First-principles data

Sr3Ir2O9 (R32, No. 155) was studied in PET-OMat, harmonic, on a structure that the potential relaxed and DFT didn't, where its lowest optical phonon at Γ (negative if imaginary) by a learned potential equals -97 cm⁻¹, its highest phonon at Γ without the LO shift by a learned potential equals 727 cm⁻¹, its lowest phonon among the waves that double the cell (negative if imaginary) by a learned potential equals -82 cm⁻¹, its most imaginary phonon (negative, or 0 if there is none) by a learned potential equals -97 cm⁻¹ and its top of the phonon spectrum by a learned potential equals 732 cm⁻¹. silver bismuth sulphide (AgBiS2) (C2, No. 5) was studied in PET-MAD, harmonic, on a structure that the potential relaxed and DFT didn't, where its lowest optical phonon at Γ (negative if imaginary) by a learned potential equals 44 cm⁻¹, its highest phonon at Γ without the LO shift by a learned potential equals 259 cm⁻¹, its lowest phonon among the waves that double the cell (negative if imaginary) by a learned potential equals 26 cm⁻¹, its most imaginary phonon (negative, or 0 if there is none) by a learned potential equals 0 cm⁻¹, its top of the phonon spectrum by a learned potential equals 268 cm⁻¹ and its mean phonon frequency by a learned potential equals 131 cm⁻¹. Within a learned potential, harmonic, on a structure that the potential relaxed and DFT didn't, germanium monoarsenide (GeAs) (R3m, No. 160) is found to have a lowest optical phonon at Γ (negative if imaginary) by a learned potential of 33 cm⁻¹, a highest phonon at Γ without the LO shift by a learned potential of 288 cm⁻¹, a lowest phonon among the waves that double the cell (negative if imaginary) by a learned potential of 29 cm⁻¹, a most imaginary phonon (negative, or 0 if there is none) by a learned potential of 0 cm⁻¹, a top of the phonon spectrum by a learned potential of 288 cm⁻¹ and a mean phonon frequency by a learned potential of 167 cm⁻¹. In experiments on GeAs (C2/m), the highest zone-centre phonon is 308 cm⁻¹ (single crystal, polarized Raman). Ra3Bi2O7 (I4/mmm) was studied in PET-MAD, harmonic (on a structure that the potential relaxed and DFT didn't), where its lowest optical phonon at Γ (negative if imaginary) by a learned potential equals 17 cm⁻¹, its highest phonon at Γ without the LO shift by a learned potential equals 442 cm⁻¹, its lowest phonon among the waves that double the cell (negative if imaginary) by a learned potential equals -96 cm⁻¹, its most imaginary phonon (negative, or 0 if there is none) by a learned potential equals -96 cm⁻¹ and its top of the phonon spectrum by a learned potential equals 517 cm⁻¹. Within PET-MAD, harmonic (on a structure that the potential relaxed and DFT didn't), SiAs2 (P-42m) is found to have a lowest optical phonon at Γ (negative if imaginary) by a learned potential of 47 cm⁻¹, a highest phonon at Γ without the LO shift by a learned potential of 417 cm⁻¹, a lowest phonon among the waves that double the cell (negative if imaginary) by a learned potential of 23 cm⁻¹, a most imaginary phonon (negative, or 0 if there is none) by a learned potential of 0 cm⁻¹, a top of the phonon spectrum by a learned potential of 417 cm⁻¹ and a mean phonon frequency by a learned potential of 204 cm⁻¹. Within a learned potential, harmonic, on a structure that the potential relaxed and DFT didn't, KLi4Br5 (P21, No. 4) is found to have a lowest optical phonon at Γ (negative if imaginary) by a learned potential of 28 cm⁻¹, a highest phonon at Γ without the LO shift by a learned potential of 391 cm⁻¹, a lowest phonon among the waves that double the cell (negative if imaginary) by a learned potential of -13 cm⁻¹, a most imaginary phonon (negative, or 0 if there is none) by a learned potential of -13 cm⁻¹ and a top of the phonon spectrum by a learned potential of 402 cm⁻¹. Within a learned potential, harmonic, on a structure that the potential relaxed and DFT didn't, CsMnAlF7 (Cmcm) is found to have a lowest optical phonon at Γ (negative if imaginary) by a learned potential of 35 cm⁻¹, a highest phonon at Γ without the LO shift by a learned potential of 709 cm⁻¹, a lowest phonon among the waves that double the cell (negative if imaginary) by a learned potential of -648 cm⁻¹, a most imaginary phonon (negative, or 0 if there is none) by a learned potential of -648 cm⁻¹ and a top of the phonon spectrum by a learned potential of 731 cm⁻¹. Within PET-MAD, harmonic (on a structure that the potential relaxed and DFT didn't), trilead tetraoxide (Pb3O4) (C2/m, No. 12) is found to have a lowest optical phonon at Γ (negative if imaginary) by a learned potential of 57 cm⁻¹, a highest phonon at Γ without the LO shift by a learned potential of 507 cm⁻¹, a lowest phonon among the waves that double the cell (negative if imaginary) by a learned potential of 21 cm⁻¹, a most imaginary phonon (negative, or 0 if there is none) by a learned potential of 0 cm⁻¹, a top of the phonon spectrum by a learned potential of 518 cm⁻¹ and a mean phonon frequency by a learned potential of 236 cm⁻¹. Measurements on Pb3O4 (minium, P42/mbc) find a highest zone-centre phonon of 548 cm⁻¹ (powder, 295 K, micro-Raman).